{"compound": "Cu3PO4", "space_group": "P-43m, cubic", "method": "PET-OMat-S (machine-learned potential)", "lowest Γ-point phonon frequency excluding acoustic modes (imaginary reported as negative) [cm-1]": -124.9}
{"compound": "Al4NPAs2", "space_group": "P-4m2, tetragonal", "system": "cell parameters taken from Ga4NPAs2", "method": "PBE0-1/3", "calculated E_gap [eV]": 2.52}
{"compound": "In3Al2P2Sb3", "space_group": "R3m, rhombohedral", "method": "DFT-PBEsol", "E_f [eV per atom]": -0.10}
{"compound": "TiIrRhCu", "space_group": "F-43m, cubic", "method": "rMS-RPBEl", "calculated E_gap [eV]": 0.00}
{"compound": "AgNi2Au2Sn", "space_group": "Imm2, orthorhombic", "method": "rMS-RPBEl", "cell volume per atom [Å³ per atom]": 16.3}
{"compound": "double perovskite Ba2InSbO6", "method": "DFT (LDA)", "cell volume per atom [Å³ per atom]": 13.8}
{"compound": "δ-AuSn", "space_group": "P6_3/mmc, hexagonal", "system": "biaxial ε∥ = -2.4%, (0001) plane", "method": "vdW-DF", "remark": "without LO-TO splitting", "ω_max(Γ) [cm-1]": 122}
{"compound": "WMo2", "space_group": "Cmmm", "method": "DFT-HSE06", "calculated E_gap [eV]": 0.00}
{"compound": "Ca2CdO3", "space_group": "P-3m1, trigonal", "method": "PET-OMAD-S (machine-learned potential)", "remark": "without LO-TO splitting", "ω_max(Γ) [cm-1]": 482}
{"compound": "Bi3SbS3Te3", "space_group": "Pm", "system": "-1.6% uniaxial strain along [010]", "method": "rVV10", "remark": "without LO-TO splitting", "ω_max(Γ) [cm-1]": 220}
{"compound": "MgCd2S3", "space_group": "Immm, orthorhombic", "method": "DFT-PBEsol", "E_f [eV per atom]": -0.85}
{"compound": "KCdSbBrCl5", "space_group": "P1, triclinic", "method": "HISS", "calculated E_gap [eV]": 4.52}
{"compound": "Ca6SeTe3S2", "space_group": "C2, monoclinic", "method": "PET-MAD-S 1.6 (machine-learned potential)", "cell volume per atom [Å³ per atom]": 28.2}
{"compound": "bcc W", "system": "+0.5% uniaxial deformation along [111]", "method": "DFT-r2SCAN", "cell volume per atom [Å³ per atom]": 15.9, "measured": "unstrained W (Im-3m): volume = 15.85 Å³/atom (298 K, diffraction)"}
{"compound": "HfSnSe2Te2", "space_group": "P-3m1, trigonal", "method": "r2SCAN+rVV10", "cell volume per atom [Å³ per atom]": 29.2}
{"compound": "InGa2BN4", "space_group": "R3m", "method": "DFT-r2SCAN", "lowest Γ-point phonon frequency excluding acoustic modes (imaginary reported as negative) [cm-1]": 41.31}